Mg5ZnO6 (P-3m1), neutral Mg vacancy (site 2 of 3), 48-atom cell by r²SCAN (remark: doubtful: the moment doesn't fit the electron count, so bands are partly filled on this k-mesh) => theoretical max. energy gap near EF 4.160 eV, theoretical energy separation between the highest filled and lowest empty states 0.000 eV
Na2SrSnCl6 (R3) by HSE => theoretical max. energy gap near EF 4.717 eV, theoretical energy separation between the highest filled and lowest empty states 4.717 eV
AuHS (Aem2, No. 39), neutral S antisite on the Au site, 48-atom cell by HSE06+D3(BJ) (remark: doubtful: the run may have ended in a false, metastable or unconverged electronic or spin state) => theoretical max. energy gap near EF 2.658 eV, theoretical energy separation between the highest filled and lowest empty states 0.000 eV, total spin magnetic moment of the cell 0.004 Bohr magnetons, max. atomic spin moment ms 0.001 Bohr magnetons
MgCdHg6S8 (P-42m, No. 111) by HSE => theoretical max. energy gap near EF 1.059 eV, theoretical energy separation between the highest filled and lowest empty states 1.059 eV
AlB2N3, ultrathin sheet by r²SCAN => theoretical max. energy gap near EF 4.367 eV, theoretical energy separation between the highest filled and lowest empty states 4.367 eV
CsK2Br3 (P-3m1), neutral Br vacancy (next to 3 Cs and 3 K), 24-atom cell by DFT-LDA (remark: doubtful: the moment doesn't fit the electron count, so bands are partly filled on this k-mesh) => theoretical max. energy gap near EF 3.374 eV, theoretical energy separation between the highest filled and lowest empty states 0.000 eV
wurtzite BeO (P63mc) by HSE => theoretical max. energy gap near EF 9.532 eV, theoretical energy separation between the highest filled and lowest empty states 9.532 eV; vs experiment: band gap 10.6 eV (wurtzite)
CsH2I (Pmmn, No. 59), S incorporated on the I sublattice, 1 in 8 by HSE => theoretical max. energy gap near EF 2.844 eV, theoretical energy separation between the highest filled and lowest empty states 1.959 eV, total spin magnetic moment of the cell 1 Bohr magnetons, max. atomic spin moment ms 0.511 Bohr magnetons